DFT results

AlC [P3m1] was studied in r2SCAN+rVV10, where its ΔHf equals -0.01 eV atom⁻¹.

Zn2Au2O3 [C2/m] was studied in r²SCAN, where its ρ_calc equals 10.15 g/cm^3, its energy above the lowest-energy combination of other phases equals 82 meV per atom, its cohesive energy (E_coh) equals 3.52 eV atom⁻¹ and its N(EF) equals 0.07 per eV per atom.

Y3In5S12 [P2/c] was studied in r²SCAN, where its total magnetic moment per atom equals 0.00 μB/atom.

ScIn5S4 [P63/mmc] was studied in r2SCAN+rVV10, where its ρ_calc equals 5.14 g/cm^3, its energy above the lowest-energy combination of other phases equals 117 meV per atom, its cohesive energy (E_coh) equals 3.77 eV atom⁻¹ and its N(EF) equals 0.19 per eV per atom.

Within r²SCAN, the (10-10) Co3Ni4Pt surface [P-6m2] is found to have a surface energy of 2.14 J/m2.

K2NaLiNb4O8 [P-3m1] was studied in r2SCAN+rVV10, where its total magnetic moment per atom equals 0.00 μB/atom.

PbTiO4 [Pbca] was studied in r2SCAN+rVV10, where its total magnetic moment per atom equals 0.00 μB/atom.

Within r²SCAN, Pd7In5 [P2/m] is found to have a volume of 17.0 Å^3/atom.

Within r2SCAN+U+rVV10, molybdenum tribromide [Fddd] is found to have a modulus of elasticity in shear of 11 GPa and an elastic modulus of 29 GPa.

Within r²SCAN, CdSnBr6 [R-3] is found to have a ρ_calc of 4.90 g/cm^3, an energy above the lowest-energy combination of other phases of 88 meV per atom and a cohesive energy (E_coh) of 2.33 eV atom⁻¹.

Within r2SCAN+rVV10, KAu3Te2 [P-3m1] is found to have a total magnetic moment per atom of 0.00 μB/atom.

Within r²SCAN, Cu2GeO5 [P-1] is found to have a highest magnetic moment on any atom of 1.04 Bohr magnetons, a magnetisation μ0M of 0.28 T and an E(lowest non-FM order) − E(FM) of -74 meV per magnetic atom.

PdAgGa2 [C2/m] was studied in r²SCAN, where its ΔHf equals -0.32 eV atom⁻¹.

Within r2SCAN, an upper bound, wurtzite AlN [P63mc] is found to have a stabilisation energy of the polar phase relative to the non-polar reference of 112.2 meV per atom and a polarisation switching energy barrier Eb of 119.1 meV per atom.

Within HSE, B3P3N8 [Cc] is found to have a theoretical min. direct gap of 5.09 eV, a ρ_calc of 3.44 g/cm^3 and an energy above the lowest-energy combination of other phases of 60 meV per atom.

Within r2SCAN+rVV10, molybdenum(V) sulfide [P1] is found to have a ΔHf of -0.84 eV atom⁻¹.

Within r²SCAN, TiPd3Si3 [P2_1/m] is found to have a ρ_calc of 7.09 g/cm^3, an energy above the lowest-energy combination of other phases of 153 meV per atom, a cohesive energy (E_coh) of 4.94 eV atom⁻¹ and a N(EF) of 0.33 per eV per atom.

BiRh3S6 [P-1] was studied in r2SCAN+rVV10, where its theoretical Eg equals 0.33 eV.

Nb6Mn6BeSi4C [P-62m] was studied in r²SCAN, where its theoretical Eg equals 0.00 eV.

Ba3RuO5 [Cmmm] was studied in r²SCAN (remark: the magnetic order is undecided), where its highest magnetic moment on any atom equals 1.17 Bohr magnetons, its magnetisation μ0M equals 0.07 T, its unsigned degree of spin polarisation at EF equals 46 % and its E(lowest non-FM order) − E(FM) equals -1 meV per magnetic atom.

The (01-12) surface of CaNbO3 [R3c] was studied in r²SCAN, where its surface energy equals 1.22 J/m2.

MgRu2Se5 [Cmc2_1] was studied in r2SCAN+rVV10, where its volume equals 18.9 Å^3/atom.

Within r2SCAN+U, MnScTiO5 [Pnma] is found to have a ΔHf of -3.08 eV atom⁻¹.

Li3YMn2Zr2N6 [Cm] was studied in r²SCAN, where its highest magnetic moment on any atom equals 3.57 Bohr magnetons, its magnetisation μ0M equals 0.00 T and its E(lowest non-FM order) − E(FM) equals -297 meV per magnetic atom.

Within r²SCAN, KMnMoO4F [Pna21] is found to have a volume of 17.3 Å^3/atom.

Sc3RhB2 [Pbcm] was studied in GGA-PBEsol, where its volume equals 14.7 Å^3/atom.

Within r²SCAN, ScTiCo2 [Fm-3m] is found to have a highest magnetic moment on any atom of 1.29 Bohr magnetons, a magnetisation μ0M of 0.21 T and an unsigned degree of spin polarisation at EF of 75 %.

Within r2SCAN+rVV10, LaAlSiS5 [C2/c] is found to have a volume of 21.1 Å^3/atom.

Within r²SCAN, MnAs [F-43m] is found to have a volume of 23.4 Å^3/atom. Experiment gives MnAs (Pnma) a volume of 16.73 Å³/atom (diffraction).

Within r²SCAN, Ti5Co8Rh2In5 [I4/mmm] is found to have a bulk modulus K of 157 GPa.

the (1 0 5) HfTe surface [I4_1md] was studied in r²SCAN, where its surface energy equals 1.09 J/m2.

Within r2SCAN+U, LiMg8Mn2ScV3O15 [Cm] is found to have a modulus of elasticity in shear of 112 GPa and an elastic modulus of 273 GPa.